First-principles data

Within GGA-PBEsol, the w-BN (10$\bar{1}$0) surface (15.5 Å film) is found to have an ionization potential of 6.5 eV.

Within r²SCAN, BaAg$_{2}$As$_{2}$ (space group I4/mmm) is found to have a theoretical electronic band gap of 0.0 eV.

Within HSE06@PBE, a two-dimensional crystal of 3R-MoSe$_{2}$ (1 layer) is found to have a theoretical electronic band gap of 2.1 eV. As measured, MoSe2 (R3m) has an optical gap of 1.54 eV (nanostructure, 1 layer, photoluminescence).

As substituting for P (next to 3 Fe and 6 Ni) in FeNiP (space group P-62m) (16.7% As) was studied in GGA-PBEsol, where its a equals 5.734 Å, its unit-cell edge length c equals 3.406 Å, its ⟨d⟩ from the doped site to its 9 NNs equals 2.322 Å and its volumetric strain based on volume per atom equals 2.263 %.

Within PBE+D3, In$_{6}$Se$_{5}$S (space group Cm) is found to have a m$_{e}$* of 0.07 mₑ.

the red ZnP$_{2}$ (001) surface (4.6 Å film) was studied in GGA-PBEsol, where its ionization potential equals 5.1 eV.

Within PET-MAD-S 1.6+D3(BJ) (machine-learned potential), NbMoReS$_{6}$ (space group Cm) (remark: without LO-TO splitting) is found to have a highest-frequency Γ mode without LO–TO splitting of 415 cm⁻¹.

Within GGA-PBE, the ordered Sc$_{0.5}$In$_{0.5}$N (010) surface (space group C2/m) (8.2 Å film) is found to have a mean nearest-neighbor separation of 2.186 Å, a geometric slab thickness excluding atomic radii of 6.585 Å and a smallest interatomic separation of 2.039 Å.

Within r²SCAN, the (010) surface of Lu2AlGaB8 (space group Amm2) (13.8 Å film) is found to have a WF of 4.2 eV.

Within GGA-PBEsol, the ordered Mg$_{0.25}$Zn$_{0.75}$O (11$\bar{2}$0) surface (space group R3m) (4.8 Å film) is found to have an ionization potential of 5.7 eV.

Within PBE0@PBE, a sheet of Hf3ZrSeS7 is found to have a theoretical electronic band gap of 2.7 eV.

W3MoS4Se4 (space group Pmm2) was studied in LDA, where its theoretical largest gap near E$_{F}$ equals 0.722 eV and its theoretical ε(lowest unoccupied) − ε(highest occupied) equals 0.722 eV.

Ag substituting for Zn in HgZnSeTe (space group R3m) (1 in 7) was studied in GGA-PBEsol (remark: doubtful), where its total magnetic moment per cell equals 0.239 μB and its largest atomic spin magnetic moment equals 0.021 μB.

A (001) slab of GeO$_{2}$ (about 9 Å thick, with Se for the outermost O) was studied in optB88-vdW, where its ionization potential equals 6.5 eV.

the SrAl$_{4}$ (100) surface (space group I4/mmm) (6.6 Å film) was studied in GGA-PBE (remark: doubtful: it includes the strain energy of another functional's geometry), where its E$_{surf}$ equals 0.9 J/m2.

the orthorhombic PtSi (100) surface (5.7 Å film) was studied in RPBE (remark: doubtful: it includes the strain energy of another functional's geometry), where its E$_{surf}$ equals 1.4 J/m2.